Calculated properties

Compound & Symmetry & Case & Method & Remark & Result & experimental value \\
\hline
WMoSe3Te & P3m1 & - & PBE+D3(BJ) & - & lattice parameter a 3.330 angstrom; lattice constant c 13.02 angstrom; density ρ 8.558 g/cc; nearest-neighbor distance averaged over all atoms 2.564 angstrom; average distance d$_{avg}$ from Te to the 3 nearest atoms 2.702 angstrom & - \\
MgZnS$_2$ & R3m & - & r²SCAN & - & lattice parameter a 3.901 angstrom; lattice constant c 19.16 angstrom; density ρ 3.035 g/cc; nearest-neighbor distance averaged over all atoms 2.362 angstrom; average distance d$_{avg}$ from Mg to the 4 nearest atoms 2.419 angstrom & - \\
InBP$_2$ & R3m & - & PBE & - & lattice parameter a 3.682 angstrom; lattice constant c 18.93 angstrom & - \\
HfZrVN3 & P-3m1 & Ti substituting for Zr, 16.7% Ti & PBE & doubtful: the cells may differ in a second way, such as a distortion that only some of them made, so their differences needn't come from the stated change & lattice parameter a 3.153 angstrom; lattice constant c 15.04 angstrom; average nearest-neighbor distance at the 6-coordinate dopant site 2.245 angstrom; relative change in volume per atom -0.869 % & - \\
ilmenite MgTiO$_3$ & - & - & r²SCAN & - & lattice parameter a 5.054 angstrom; lattice constant c 13.87 angstrom & a = 5.054, c = 13.898 Å (geikielite, ilmenite type, 299 K, X-ray diffraction) \\
W$_4$S$_5$Se$_3$ & P3m1 & vanadium atom occupying a W lattice site (site 2 of 4), 1/12 substitution & PBE+D3(BJ) & - & lattice parameter a 3.201 angstrom; lattice constant c 24.59 angstrom; average nearest-neighbor distance at the 6-coordinate dopant site 2.413 angstrom; relative change in volume per atom -0.422 % & - \\
Sc$_5$InN$_6$ & Cmmm & - & PBE & - & lattice parameter a 4.551 angstrom; b-axis length 13.67 angstrom; lattice constant c 4.551 angstrom & - \\
SiSn & R3m & Ga atom occupying a Si lattice site (GaSi) (next to 3 Si and 1 Sn), 6.25% Ga doping & PBEsol & - & lattice parameter a 4.203 angstrom; lattice constant c 42.12 angstrom; average nearest-neighbor distance at the 4-coordinate dopant site 2.534 angstrom; relative change in volume per atom 0.177 % & - \\
AuAg$_3$Cu$_8$Sn$_4$ & Cm & Li atom occupying an Ag lattice site (LiAg) (next to 1 Ag, 7 Cu and 4 Sn), 1/6 substitution & PBE & - & lattice parameter a 11.53 angstrom; b-axis length 8.907 angstrom; lattice constant c 5.793 angstrom; average nearest-neighbor distance at the 12-coordinate dopant site 2.806 angstrom; relative change in volume per atom -1.039 % & - \\
Al$_6$Sb$_5$As & Pm & Ge atom occupying a Sb lattice site (GeSb) (site 2 of 5), 1/10 substitution & PBEsol & - & lattice parameter a 7.388 angstrom; b-axis length 4.269 angstrom; lattice constant c 10.53 angstrom; average nearest-neighbor distance at the 4-coordinate dopant site 2.469 angstrom; relative change in volume per atom -1.871 % & - \\
Co3NiSi8 & Pm-3m & - & PBE & - & lattice parameter a 5.369 angstrom & - \\
Ti$_2$Pt$_2$AlP & R3m & Ir atom occupying a Pt lattice site (IrPt) (next to 1 Al, 3 P and 4 Ti), 1/8 substitution & PBE & - & lattice parameter a 4.179 angstrom; lattice constant c 20.67 angstrom; average nearest-neighbor distance at the 8-coordinate dopant site 2.541 angstrom; relative change in volume per atom -0.325 % & - \\
chalcopyrite CuGaTe$_2$ & - & - & PBE & - & lattice parameter a 6.093 angstrom; lattice constant c 12.16 angstrom; density ρ 5.715 g/cc; nearest-neighbor distance averaged over all atoms 2.615 angstrom; shortest interatomic contact 2.592 angstrom & a = 6.013, c = 11.93 Å (chalcopyrite, 298 K), density 5.99 g/cm³ (chalcopyrite) \\
BiSbSeTe2 & R3m & - & PBE+D3(BJ) & - & lattice parameter a 4.244 angstrom; lattice constant c 29.50 angstrom; density ρ 7.196 g/cc; nearest-neighbor distance averaged over all atoms 3.018 angstrom; average interlayer distance d 9.835 angstrom & - \\
IrCoAl$_2$ & P4/mmm & - & PBEsol & - & lattice parameter a 2.922 angstrom; lattice constant c 5.792 angstrom; density ρ 10.25 g/cc; nearest-neighbor distance averaged over all atoms 2.499 angstrom; shortest interatomic contact 2.473 angstrom & - \\
Ag$_3$Sb & Pmmn & Si atom occupying a Sb lattice site (SiSb), doped with 25% silicon and biaxially strained by +2% in the (010) plane & PBEsol & - & lattice parameter a 4.893 angstrom; b-axis length 5.678 angstrom; lattice constant c 5.356 angstrom; average nearest-neighbor distance at the 12-coordinate dopant site 2.916 angstrom; relative change in volume per atom -1.931 % & - \\
AgAlTe$_2$ & R$\bar{3}$m & Bi atom occupying a Te lattice site (BiTe), 1/14 substitution & PBEsol & - & lattice parameter a 4.057 angstrom; lattice constant c 20.11 angstrom; average nearest-neighbor distance at the 6-coordinate dopant site 2.930 angstrom; relative change in volume per atom 0.414 % & - \\
GaAl$_5$P$_4$Sb$_2$ & P1 & Ge atom occupying a P lattice site (GeP) (site 4 of 4), 1/8 substitution & r²SCAN & - & lattice parameter a 3.948 angstrom; b-axis length 6.707 angstrom; lattice constant c 10.76 angstrom; average nearest-neighbor distance at the 4-coordinate dopant site 2.436 angstrom; relative change in volume per atom 0.645 % & - \\
In$_2$Ga$_2$N$_2$AsP & Pm & - & PBE & - & lattice parameter a 6.169 angstrom; b-axis length 11.33 angstrom; lattice constant c 6.521 angstrom; conventional unit cell angle β 90.02 degrees & - \\
LaAl$_2$Ge$_2$ & P$\bar{3}$m1 & Ba atom occupying a La lattice site (BaLa), 1/6 substitution & PBE & - & lattice parameter a 4.323 angstrom; lattice constant c 7.137 angstrom; average nearest-neighbor distance at the 6-coordinate dopant site 3.225 angstrom; relative change in volume per atom 1.350 % & - \\
CdZnTe2 & R3m & - & PBE & - & lattice parameter a 4.521 angstrom; lattice constant c 22.27 angstrom & - \\
wüstite (FeO) & - & - & PBE & - & lattice parameter a 4.310 angstrom; density ρ 5.960 g/cc; nearest-neighbor distance averaged over all atoms 2.155 angstrom; average distance d$_{avg}$ from Fe to the 6 nearest atoms 2.155 angstrom & a = 4.31 Å (wüstite, rock-salt, non-stoichiometric, iron-deficient), density 5.8 g/cm³ (293 K) \\
SnSiO$_4$ & I4$_1$/amd & - & PBE & - & lattice parameter a 6.560 angstrom; lattice constant c 6.134 angstrom & - \\
SbSeI & Pnma & - & PBE+D3(BJ) & - & lattice parameter a 8.628 angstrom; b-axis length 4.110 angstrom; lattice constant c 10.39 angstrom & a = 8.708, b = 4.131, c = 10.422 Å (on the paper's own axes) \\